Calculated properties

crystal; symmetry; system; theory; remark; result; experimental value
α-Hf(101̄0) slab; -; 8.3 Å thick; r2SCAN; -; calculated band gap 0.00 eV; bulk Hf (P63/mmc): band gap 0 eV (a metal, no gap)
Sb2SeTe2; -; sheet; PBEsol; -; "lattice constant a 4.155 Å; height between the outermost atoms 7.226 Å"; -
tetragonal Ba₂Mn₂OSe₂F₂(1 0 0) slab; #139; 6.4 Å thick; PBEsol; doubtful; largest spin moment on one atom 3.540 μB; -
beta-BeO(1 1 0) slab; -; 8.2 Å thick; WC; doubtful: the cell's symmetry or starting geometry may have kept it from a lower structure; electron affinity 3.16 eV; BeO (P63mc): electron affinity 1.5 eV
trigonal CsKRb₂Zr₂F₁₂; #156; -; r2SCAN; -; mean electron effective mass 4.37 m_e; -
trigonal Ni₂In₃(101̄0) slab; #164; 3.8 Å thick; PBEsol; -; density of states within about 0.2 eV of the Fermi level 0.894 states/eV per atom; -
rhombohedral CsKBr₂(112̄0) slab; #166; 5.0 Å thick; HSE06; -; electron affinity 1.35 eV; -
In2AlGaSe2Te2; Pm; -; HSE06; doubtful: it includes the strain energy of another functional's geometry; energy of mixing from InGaSeTe and InAlSeTe in the Pm structure 15.57 meV/atom; -
TiSn₂S₆; -; ultrathin sheet; PET-OMAD-S (machine-learned potential); -; formation energy -0.69 eV/atom; -
monoclinic In₄Te₂SeS; #8; ultrathin sheet, 1L; PBEsol+D3; doubtful; electron affinity 4.03 eV; -
monoclinic Pt₂Pd₃; #12; -; PET-OMat-S (machine-learned potential); -; bulk modulus 196 GPa; -
orthorhombic Cu₂NiSn(1 0 0) slab; #31; 4.3 Å thick; PBE; -; work function 4.43 eV; -
Ga₃Te₂Se; -; ultrathin sheet; PET-OMat-S (machine-learned potential); -; formation energy -0.43 eV/atom; -
orthorhombic HfTaNbC₃; #44; neutral vacancy on the hafnium sublattice, 30-atom simulation cell; rev-vdW-DF2; -; density of states within about 0.4 eV of the Fermi level 0.261 states/eV per atom; -
Co2NiSi6; P-3m1; neutral Si vacancy (next to 1 Co and 3 Ni), 36-atom cell; LDA; -; "mean outward shift of the defect site's first shell of neighbours -0.016 Å; largest shift of a host atom 0.052 Å"; -
trigonal NbW₃S₄Se₄; #156; phosphorus-on-selenium substitution (site 2 of 4), 8.33% P-doped; GFN1-xTB (tight binding); -; density of states within about 0.4 eV of the Fermi level 0.353 states/eV per atom; -
trigonal WMoAl₁₀; #149; neutral vacancy on the aluminum sublattice (site 3 of 5), 36-atom supercell, referenced to the pure elements; PET-OMAD-S (machine-learned potential); -; formation energy 1.57 eV; -
monoclinic LaScTa₂O₈; #8; neutral vacancy on the oxygen sublattice (site 4 of 8), 24-atom supercell, referenced to the pure elements; PBE; -; formation energy 6.33 eV; -
ReO3-type WO₃; -; neutral vacancy on the oxygen sublattice, 32-atom simulation cell, W-rich chemical potentials; PBEsol; doubtful; formation energy 0.55 eV; -
Sr2HfTiO6; I4/m; -; LDA; doubtful; hole mass (harmonic mean over directions) 1.986 m_e; -
tetragonal Al₂AsPO₈; #82; -; HSE06@PBE; -; calculated band gap 6.41 eV; -
Pt3Pd2Ni3Si4; Pm; As substituting for Si (next to 2 Ni, 1 Pd and 4 Pt), 1 in 8; PET-OMAD-S (machine-learned potential); -; substitution energy 1.51 eV; -
Al2GaN3; Cmc21; -; PBEsol; -; "transverse speed of sound in a polycrystal 5.187 km/s; elastic Debye temperature 777.1 K"; -
NbAs2; C2/m; (100) surface, 16.3 Å film; AM05; -; work function 4.45 eV; -
tetragonal Ti₄CN₃(1 1 0) slab; #123; 10.6 Å thick; WC; -; density of states within about 0.2 eV of the Fermi level 0.432 states/eV per atom; -
rhombohedral HfSiC₂(112̄0) slab; #160; 5.0 Å thick; r2SCAN; -; "mean distance to the nearest neighbour 1.921 Å; distance between the film's outermost nuclei 3.543 Å; shortest distance between two atoms 1.804 Å"; -
trigonal WN; #164; neutral vacancy on the nitrogen sublattice, 36-atom simulation cell; PBE; -; density of states within about 0.4 eV of the Fermi level 0.393 states/eV per atom; -
Janus SnSSe; -; ultrathin sheet, 4 layers thick; PBEsol+D3(BJ); doubtful; ionization energy 5.52 eV; -
CoSi₂; -; (111) slab, ≈12 Å thick, Si → Cu substitution at the outermost Si sites; PBE; doubtful; density of states within about 0.2 eV of the Fermi level 0.456 states/eV per atom; -
monoclinic ZrSn₂S₆; #12; ultrathin sheet, 2 layers thick; HSE06@PBE; -; electron affinity 5.32 eV; -
PtTe₂; -; phosphorus-on-tellurium substitution in a sheet, 4.17% P-doped; PW91; -; ionization energy 4.63 eV; -
cubic Nb₆AlAu; #200; -; rev-vdW-DF2; -; calculated band gap 0.00 eV; -